In the lab, SrTiO3 (Pm-3m) shows a volume of 11.85 Å³/atom (diffraction).
Q: What does SevenNet-l3i5 (machine-learned potential) give for cubic SrTiO3 (starting from the Pm-3m structure)?
A: The volume is 12.3 Å³/atom.

Q: What does PBE give for intermetallic TmCr6Sn6 (No. 65)?
A: The volume is 18.7 Å³/atom.

In experiments on unstrained K3NaCr2O8 (P-3m1), the volume is 15.97 Å³/atom (diffraction).
Q: What does PBEsol give for K3NaCr2O8 (potassium sodium chromium oxide) (No. 164) (-2% biaxial strain parallel to (10-10))?
A: The volume is 15.3 Å³/atom.

Task: estimate the MACE-MPA-0+D3(BJ) (machine-learned potential) result for Rb2CdSeSO6 (R-3m) (R-3m order with 0% unlike pairs).
Answer: volume 17.0 Å³/atom